- CoMg4 [Ibam]: PBEsol+DMFT calculated energy gap 0.00 eV
- PtSe4W [R-3m]: DFT-LDA (remark: doubtful: it includes the strain energy of another functional's geometry) formation energy -0.22 eV per atom
- Fe7Ni2 [P-31m]: r²SCAN net magnetization 2.36 μB per atom
- CdPtSn [F-43m]: SCAN+rVV10 formation energy -0.48 eV per atom
- AlCu4 [R-3m], shear strain of +1.8% between the [0001] and [11-20] directions: LAK calculated energy gap 0.00 eV
- Rb3RhO4 [I4/mmm]: GGA-PBEsol electronic density of states near the Fermi level (within about 0.2 eV) 0.544 states/eV per atom, spin polarization around the Fermi energy 98.91 %, max. atomic spin moment ms 0.902 μ_B
- β-KrF2 [P42/mnm], at 8 GPa: rVV10 (remark: without LO-TO splitting) maximum zone-center phonon frequency (no LO-TO splitting) 532 cm^-1
- Al2Ir3Rh3 [Pmmm]: optB88-vdW calculated energy gap 0.00 eV
- CaCu2Sn2Y [P-3m1]: SOGGA formation energy -0.56 eV per atom
- δ-titanium(II) hydride [Fm-3m], +1% [110] uniaxial strain: PET-MAD-S 1.6 (machine-learned potential) V/N 7.2 Å³/atom [experimental value: unstrained TiH2 (Fm-3m): volume = 7.25 Å³/atom (diffraction)]
- Sn2Pb2SSe3 [P3m1]: HSE V/N 34.4 Å³/atom
- Bi2Fe2Ra [I4/mmm], using the RaMn2Bi2 cell parameters: GGA-PBEsol electronic density of states near the Fermi level (within about 0.2 eV) 1.353 states/eV per atom, spin polarization around the Fermi energy -62.36 %, max. atomic spin moment ms 2.730 μ_B, orbital moment m_orb of the most strongly magnetic element 0.195 μ_B
- ordered In0.8Ga0.2N [I-4], -1.2% (001) biaxial strain: SOGGA11 V/N 14.6 Å³/atom
- Ag2AuSn4 [R-3m], pressurized to 2.5 GPa: r²SCAN unit cell dimension a 4.433 angstrom, lattice parameter c 28.80 angstrom, crystal density 9.020 g/cm³, ⟨dNN⟩ 2.806 angstrom, ⟨d⟩ from the Ag site to its 8 NNs 2.884 angstrom
- CrN4Ti4 [I4/m], +2.4% (001) biaxial strain: r²SCAN out-of-plane strain ε⊥ for the (001) orientation -1.305 %
- GeNbPt [Pnma]: r²SCAN calculated energy gap 0.00 eV [experimental value: band gap = 0 eV (metallic, no gap)]
- As2NaO7Sc [C2], +2% (001) biaxial strain: MN15-L calculated energy gap 4.66 eV
- C26H8Br2F14N2O4 [P-1], pressurized to 2 GPa: r2SCAN+D3(BJ) (remark: doubtful: two programs disagree under rVV10) electron band mass 2.17 m_0
- OPt3Zr [Pm-3m], using the Ti3ZrO cell parameters: vdW-DF2 polycrystalline shear modulus in the Voigt-Reuss-Hill approximation 35.88 GPa, E_VRH 101.8 GPa, c11 352.2 GPa, c12 137.9 GPa, c44 13.52 GPa, ν_VRH 0.419
- CsBrF6 (cesium hexafluorobromate(V)) [R-3m], -1.5% [0001] uniaxial strain: HSE calculated energy gap 5.24 eV
- Cu2MnZn [P4/mmm], -1.5% (001) biaxial strain, out-of-plane dimension fixed: BEEF-vdW net magnetization 0.00 μB per atom
- CuZnHgBS4 [I-4], on the lattice of CuZnHgBSe4: r²SCAN hole effective mass (harmonic mean over directions) 0.385 m_0
- CuHfSn [P63/mmc]: HSE electronic density of states near the Fermi level (within about 0.2 eV) 0.241 states/eV per atom
- Co6FePd [Pmm2]: RPA@PBEsol (remark: doubtful: it includes the strain energy of another functional's geometry) formation energy 0.00 eV per atom
- YOBr (yttrium oxide bromide) [P4/nmm], using the SbOBr cell parameters: r2SCAN+rVV10 hole effective mass (harmonic mean over directions) 1.051 m_0
- V2Nb2O7 [C2/m]: r²SCAN ⟨d⟩ from the Nb site to its 5 NNs 1.956 angstrom
- orthorhombic perovskite barium metatitanate: vdW-DF-C09 hole effective mass (harmonic mean over directions) 1.138 m_0
- SSnTe [P3m1]: LAK electronic density of states near the Fermi level (within about 0.2 eV) 0.160 states/eV per atom, average Fermi velocity 2.856 10⁵ m/s
- C10H8N2S [P-1], at 4.5 GPa: rVV10 calculated energy gap 2.60 eV
- Sb2SrZr [R-3m]: MS2 (remark: doubtful: it includes the strain energy of another functional's geometry) formation energy -0.85 eV per atom
- bismuthinite (bismuth sulphide) [Pnma], -2% [001] uniaxial strain: rev-vdW-DF2 hole effective mass (harmonic mean over directions) 0.837 m_0, E(ε) − E(0) 1.834 meV/atom, uniaxial stress (+ tensile, − compressive) -1.149 GPa
- RuPd4Zn5 [P4/mmm]: DFT-LDA (remark: doubtful: it includes the strain energy of another functional's geometry) formation energy -0.41 eV per atom